First-principles data

Crystal	Space group	System	Functional	Remark	Highest phonon wavenumber at q = 0 (without LO–TO splitting) [cm^-1]	expt.
zirconium trisulfide	P2₁/m	under uniaxial strain of +2.25% in the [100] direction	GFN1-xTB (tight binding)	doubtful: it relaxed to a cell whose proportions differ from the given one's by over 8%; without LO-TO splitting	497	unstrained ZrS3 (P21/m): highest zone-centre phonon = 525 cm⁻¹ (Raman)
Ta₂Mn₂Ir₃Rh	Fmmm	-	DFT (PBEsol)	doubtful: it relaxed to a cell whose proportions differ from the given one's by over 8%; without LO-TO splitting	243	-
Ta₂NbWRu₂	Cmmm	pressure: 15 GPa	DFT (r2SCAN)	without LO-TO splitting	265	-
CaNiSn	P4/nmm	at the lattice parameters of CaNiGe	PET-OMat-S (machine-learned potential)	without LO-TO splitting	250	-
TbMn2B2	I4/mmm	-	DFT (PBEsol)	not the ground state; without LO-TO splitting	551	-
Zr₄W₄Al₃Ga	Amm2	at the lattice parameters of Zr₄Nb₄Al₃Ga	DFT (PBEsol)	without LO-TO splitting	345	-
TiPdNiAl	F-43m	-	DFT (PBEsol)	without LO-TO splitting	296	-
Si₂Ge₃C	Imm2	applied [010]–[100] shear of +2.25%	DFT (LDA)	without LO-TO splitting	656	-
AgAuSn4	P4/mmm	-	hybrid DFT (HSE06)	without LO-TO splitting	134	-
SrRhSi	P4/nmm	-	DFT (PBEsol)	without LO-TO splitting	356	-
TaMoPd₁₀	C2/m	-	PET-OMat-S (machine-learned potential)	without LO-TO splitting	218	-
YInSTe	R3m	-	DFT (LDA)	without LO-TO splitting	239	-
Pd₃Zn	I4/mmm	-	optB88-vdW	without LO-TO splitting	214	-
BiN₂F₅	Immm	applied [010]–[100] shear of +3.6%	rVV10	doubtful: the differences between the cells may be largely numerical noise or rounding; without LO-TO splitting	2320	-
Ag₆S₂Se	I4/mmm	-	DFT (LDA)	without LO-TO splitting	260	-
CdGaAsSe	R3m	at the lattice parameters of CdGaAsS	DFT (PBEsol)	without LO-TO splitting	269	-